When NbHf3O8 (space group Amm2, orthorhombic) (uniaxial [010] strain of -3%) is calculated with r2SCAN meta-GGA (remark: doubtful: the average over energy may be far from the value at the Fermi level itself, and can even change the other way), the near-Fermi-level density of states (DOS, window half-width ≈ 0.4 eV) is 0.308 states/eV per atom.

When Ta3Nb4C7 (space group C2/m) is calculated with MS2 (remark: doubtful: it includes the strain energy of another functional's geometry), the formation energy is -0.58 eV/atom.

We ran MACE-MPA-0 (machine-learned potential) on ZrZnO2Se (space group P4/mmm, tetragonal) and found that its C44 is 14.89 GPa.

When BaCuTeF (space group P4/nmm) is calculated with DFT (PBEsol), the cell volume per atom is 22.0 A^3/atom.

When BeCo2O4 (space group Fd-3m) is calculated with PBE+U, the cell volume per atom is 8.2 A^3/atom.

We ran DFT (PBE) on TaAlO4 (space group Cmmm, orthorhombic) and found that its theoretical direct gap E_g,dir is 1.859 eV.

When CoRu (space group P3m1, trigonal) is calculated with DFT (PBEsol), the near-Fermi-level density of states (DOS, window half-width ≈ 0.2 eV) is 1.010 states/eV per atom and the spin polarization ratio near the Fermi energy is -10.93 %.

When CdCaGeP2 (space group P63mc, hexagonal) is calculated with DFT (PBEsol), the a-axis lattice constant is 3.957 Å, the lattice parameter c is 16.71 Å, the theoretical density is 4.208 g cm⁻³, the mean NN distance is 2.570 Å, the minimum first-shell distance around Cd is 2.510 Å and the maximum first-shell bond length around cadmium is 2.647 Å.

We ran HSE06@PBE on cubic BaZrO3 (space group Pm-3m) (-0.75% biaxial strain in the (001) plane) and found that its theoretical bandgap is 4.97 eV. In experiments on unstrained BaZrO3 (perovskite, Pm-3m), the band gap is 5.0 eV (powder, optical spectroscopy).

When Li2NbOsO6 (space group R3) (-2.4% biaxial strain in the (0001) plane, other dimensions held) is calculated with DFT (PBE), the total magnetic moment per atom is 0.24 μ_B/atom.

When TiZr2HfN4 (space group Pmm2, orthorhombic) (ordered Pmm2 structure with 62% unlike-atom pairs) is calculated with SevenNet-l3i5 (machine-learned potential), the cell volume per atom is 11.6 A^3/atom.

We ran PBE0 on anatase-type ZrO2 (space group I41/amd, tetragonal) and found that its theoretical direct gap E_g,dir is 6.581 eV. Experimentally, ZrO2 (monoclinic, P21/c) has a smallest direct gap of 5.3 eV (electron energy loss spectroscopy).